Calculated properties

r²SCAN predicts that InGaAl₄N₂As₄ (space group Cm) has a density of 4.423 g/cm³, an average nearest-neighbor distance of 2.182 Å, a cell parameter a of 19.66 Å, a b-axis length of 3.805 Å, a c of 6.602 Å and an angle β between the conventional lattice vectors a and c of 109.5 degrees.

r2SCAN+D3(BJ)-ATM gives Cs2PoBrCl5 (space group I4mm) a static relative permittivity of 6.5.

r²SCAN gives ZrTaWMo (space group Pm) an average DOS within approximately ±0.2 eV of the Fermi level of 0.963 states/eV per atom, a ⟨vF⟩ of 4.410 10⁵ m/s, a direction-averaged Drude plasma frequency of 6.199 eV and a product of resistivity and electron mean free path, averaged over directions of 7.255 10⁻¹⁶ Ω m².

HSE predicts that Sc2PtAg (space group P4/mmm) has a theoretical band gap Eg of 0.00 eV.

PET-OMat-S (machine-learned potential) predicts that SrYRu₂Si₂ (space group P4mm) has an elastic stiffness constant C44 of 31.85 GPa, a polycrystalline Poisson's ratio ν (Hill average) of 0.191, a longitudinal wave speed cL in a polycrystal of 4.267 km/s, a transverse acoustic velocity vT in polycrystalline form of 2.637 km/s and a Debye temperature from elastic constants of 310.6 K.

GGA-PBEsol predicts that ScZr3N4 (space group Cmmm) has an average DOS within approximately ±0.2 eV of the Fermi level of 0.288 states/eV per atom, an arithmetic mean of the Voigt and Reuss shear moduli of 168.8 GPa, a polycrystalline Young's modulus (Hill) of 415.1 GPa, a polycrystalline Poisson's ratio ν (Hill average) of 0.230, a longitudinal wave speed cL in a polycrystal of 8.478 km/s and a transverse acoustic velocity vT in polycrystalline form of 5.021 km/s.

rSCAN gives ZnLaSn (space group P4/nmm) an average DOS within approximately ±0.2 eV of the Fermi level of 0.524 states/eV per atom.

r²SCAN predicts that cesium hexafluoroosmate(V) (CsOsF₆) (space group R3̄m) (+1.2% shear deformation between [11̄00] and [112̄0]) has a net magnetic moment μ of 0.38 μB/atom.

In the lab, MnAlF5 (Cmcm) shows a volume of 12.03 Å³/atom (diffraction). GGA-PBEsol predicts that MnAlF₅ (space group Immm) has a volume of 12.2 Å3/atom.

N12 gives Ti₅In (space group P4/mmm) a volume of 17.4 Å3/atom.

HSE predicts that Ta2VB4 (space group Immm) has an average DOS within approximately ±0.2 eV of the Fermi level of 0.274 states/eV per atom.

DFT-LDA gives AlRuGa (space group Cmcm) (on the lattice of MgRuGa) (remark: doubtful: the average over energy may be far from the value at the Fermi level itself, and can even change the other way) an average DOS within approximately ±0.2 eV of the Fermi level of 0.343 states/eV per atom.

DFT-LDA gives Pb₅C₂Ge₃ (space group Cm) a volume of 23.8 Å3/atom.

HSE predicts that MgCd₂HgTe₄ (space group Pm) has a theoretical band gap Eg of 1.28 eV.

HSE predicts that RbCl₂F (space group P4/mmm) (uniaxial strain ∥ [100]: -0.5%) has a theoretical minimum direct band gap of 4.210 eV, a total energy per atom referenced to zero strain of 0.055 meV atom⁻¹ and a stress along the uniaxial loading direction (positive for tension) of -0.127 GPa.

DFT-LDA predicts that CdZn₃Se₃Te (space group Cm) (remark: doubtful: the gap is so narrow that the bands may be inverted) has a conduction-band effective mass of 0.07 m0.